Simulation summary

r2SCAN+rVV10 predicts that the (10-1) face of AgSn2Se3 in C2/m, monoclinic has a work function φ of 4.57 eV.
r2SCAN+rVV10 gives AuAsSe in Pnma a magnetic moment of 0.00 Bohr magnetons per atom.
r2SCANh predicts that SrMg7Zn4O12 in P3m1 has a calculated E_g of 4.19 eV.
r2SCAN gives Sc6Ir2O in P21/c, monoclinic a volume per atom of 18.6 A^3/atom.
r2SCAN gives Y2GaS in Cmcm, orthorhombic a magnetic moment of 0.00 Bohr magnetons per atom.
r2SCAN predicts that NaSr4B3N6 in Im-3m, cubic has a magnetic moment of 0.00 Bohr magnetons per atom.
HSE06 gives wurtzite-derived cadmium germanium nitride (remark: or more) a min[E_CB2(k) − E_CB1(k)] for k near the CBM (HSE06) of 3 eV.
r2SCAN+rVV10 gives a neutral Se vacancy in LiInSiSe4 in I-4 (Se-rich) an E_form of 2.35 eV.
r2SCAN predicts that Ba2ZnSe3 in Pnma, orthorhombic has a r2SCAN high-frequency relative permittivity of 5.56.
the study of adsorption in BEEF-vdW (on RPBE's structures) gives the (100) face of NaCl-type lanthanum monoantimonide (slab: large) a BEEF-vdW ensemble uncertainty in the O adsorption energy of 0.32 eV.
r2SCAN predicts that Al32C in Pm-3m, cubic (spin polarisation off) has an E_form of 0.04 eV per atom.
r2SCAN gives the (100) surface of Ba4In2Te2S5 in P4/mbm a γ_surf of 0.46 J/m².
the study of a defect (r2SCAN+rVV10, against HSE06's band edges) predicts that an In-on-Cd substitution in ordered Cd0.875Zn0.125Te in F-43m, cubic has a defect formation energy (DFE) with E_F at the center of the band gap, under defect-favoring growth conditions of -0.04 eV and a formation energy of the defect on its preferred site (Fermi level at midgap, most favourable chemical potentials) of -0.04 eV.
HSE06 gives ZrGeO4 in I41/amd a calculated minimum vertical gap between the valence and conduction bands of 6.31 eV.
HSE06 predicts that LiBeP in F-43m has an E_form of -0.58 eV per atom.
HSE06 predicts that KNd2CuS4 in Cmcm, orthorhombic has a volume per atom of 24.8 A^3/atom. As measured, KNd2CuS4 (Cmcm) has a volume of 24.27 Å³/atom (diffraction).
r2SCAN+rVV10 gives Ba3Al2P4 in C2/c, monoclinic a magnetic moment of 0.00 Bohr magnetons per atom.
r2SCAN+rVV10 predicts that half-Heusler ScPtSb in F-43m has a shear modulus of 62 GPa and a modulus of elasticity of 159 GPa.
r2SCANh gives La7Ti8RuSb8O48 in P312 a volume per atom of 13.2 A^3/atom.
r2SCAN gives the (21-32) face of C3S (Ca3SiO5) in P63mc, hexagonal (remark: perhaps lowered by a distortion) a γ_surf of 1.38 J/m².
r2SCAN predicts that Ti2WB2 in P4/mbm, tetragonal (spin polarisation off) has a volume per atom of 11.5 A^3/atom.
r2SCAN predicts that the (010) face of Zr5Ge4 in Pnma, orthorhombic has a work function φ of 4.82 eV.
r2SCAN+rVV10 gives Zr2GeTe in P63/mmc, hexagonal an E_form of -0.79 eV per atom.
HSE06 predicts that CsLaZnTe3 in Cmcm has a calculated E_g of 2.27 eV. In experiments on it, the band gap is 2.12 eV (orthorhombic, approximate).
r2SCAN+U predicts that the (001) face of n = 3 Ruddlesden-Popper Ca4Mn3O10 (remark: with the H2O split) has an adsorption energy of H2O at a cation site of -1.16 eV and a cation-site adsorption energy of H2O relative to that of NH3 of -0.50 eV.
r2SCAN gives ordered BiTa0.0625Nb0.9375O4 in P1, triclinic a volume per atom of 13.9 A^3/atom.
r2SCAN+rVV10 predicts that Bi3TeSe3 in P21/m, monoclinic has a bulk modulus B_0 of 39 GPa.
HSE06 predicts that Ba3Sc2O6 in I4/mmm, tetragonal has a calculated minimum vertical gap between the valence and conduction bands of 3.45 eV and a calculated band gap with SOC of 3.45 eV.
HSE06 gives Ti3GeO7 in P21/m, monoclinic a calculated E_g of 3.01 eV.
r2SCAN gives the (11-3) face of HfNi3Si2 in C2/m, monoclinic (remark: on (11−3), S nearest to Hf, H to Ni) a dissociation barrier of adsorbed H2S (r2SCAN) of 0.11 eV and a r2SCAN saddle-point energy for H2S dissociation of -0.87 eV.
r2SCAN gives indium mononitride (InN) in F-43m, cubic a calculated density of 6.85 g/cm^3, an energy above the convex hull of competing phases of 13 meV atom⁻¹ and a cohesion energy of 3.68 eV per atom. In experiments on it, the density is 6.97 g/cm³ (cubic, X-ray). In experiments on InN (P63mc), the cohesive energy is 3.86 eV per atom (heats of formation).
r2SCAN gives the (11-20) face of FeCo6 in R-3, rhombohedral a γ_surf of 2.68 J/m².